{"compound": "rhombohedral Ni3O8", "space_group": "No. 148", "method": "PBEsol+DMFT", "remark": "not the ground state", "calculated band gap [eV]": 0.00}
{"compound": "Zr2Ti2SnSb", "space_group": "I4mm", "system": "on the lattice of Zr2Ti2BiSb", "method": "r²SCAN+SOC", "calculated band gap [eV]": 0.00}
{"compound": "trigonal SrLaAu2P2", "space_group": "No. 164", "method": "r²SCAN-L", "calculated band gap [eV]": 0.00}
{"compound": "tetragonal SrCa2Si", "space_group": "No. 123", "method": "HSE06", "calculated band gap [eV]": 0.00}
{"compound": "Hf3ZrCN2", "space_group": "I4mm", "system": "on the lattice of Hf3NbCN2", "method": "HSE06", "calculated band gap [eV]": 0.00}
{"compound": "orthorhombic Sc2Zr2Si3GeAs4", "space_group": "No. 42", "method": "HSE12s", "calculated band gap [eV]": 0.00}
{"compound": "AgPbSeF", "space_group": "P4/nmm", "system": "-1.5% biaxial strain in the (001) plane", "method": "r2SCAN", "calculated band gap [eV]": 1.57}
{"compound": "monoclinic Ga2Hf2O7", "space_group": "No. 12", "method": "GW (G0W0 from r²SCAN)", "calculated band gap [eV]": 4.58}
{"compound": "cubic Ca2Rh", "space_group": "No. 225", "method": "HSE06", "calculated band gap [eV]": 0.00}
{"compound": "MgCdO2", "space_group": "R3m", "method": "DSH", "calculated band gap [eV]": 2.95}
{"compound": "cubic CuGaAl", "space_group": "No. 216", "method": "HSE06", "calculated band gap [eV]": 0.00}
{"compound": "cubic Sc4PSe3", "space_group": "No. 221", "system": "-2% biaxial strain parallel to (111)", "method": "HSE03", "calculated band gap [eV]": 0.00}
{"compound": "tetragonal Ta3Mg", "space_group": "No. 123", "system": "lattice fixed to that of Ta3In", "method": "HSE06", "calculated band gap [eV]": 0.00}
{"compound": "MgZn2S3", "space_group": "I-4m2", "system": "at 1 GPa", "method": "PBEsol+D3", "calculated band gap [eV]": 2.54}
{"compound": "rhombohedral BaRh2In", "space_group": "No. 166", "method": "LDA", "calculated band gap [eV]": 0.00}
{"compound": "kesterite Cu2ZnSnSe4", "space_group": "I-4", "system": "at 4.5 GPa", "method": "evGW0@r²SCAN", "calculated band gap [eV]": 0.43, "measured": "Cu2ZnSnSe4 (I-4) at ambient pressure: band gap 1.0 eV"}
{"compound": "AgMg2GaTe4", "space_group": "I-42m", "method": "PBEsol", "calculated band gap [eV]": 1.18}
{"compound": "KVTe3", "space_group": "C2221", "method": "HSE06", "calculated band gap [eV]": 0.00}
{"compound": "2H beta-CuCNS", "method": "r2SCAN", "calculated band gap [eV]": 2.17, "measured": "band gap 3.6 eV"}
{"compound": "orthorhombic PtAlO4", "space_group": "No. 65", "method": "HSEsol", "calculated band gap [eV]": 0.00}
{"compound": "hexagonal BaPdO3", "space_group": "No. 186", "method": "MN12-SX", "calculated band gap [eV]": 3.96}
{"compound": "trigonal CGe3Si8", "space_group": "No. 156", "method": "HSE06", "calculated band gap [eV]": 0.00}
{"compound": "tetragonal Al2Pt", "space_group": "No. 140", "method": "HISS", "calculated band gap [eV]": 0.00, "measured": "Al2Pt (Fm-3m): band gap 0 eV (a metal, no gap)"}
{"compound": "orthorhombic GaAl2As3", "space_group": "No. 44", "system": "external pressure of 2 GPa", "method": "B3PW91", "calculated band gap [eV]": 2.47}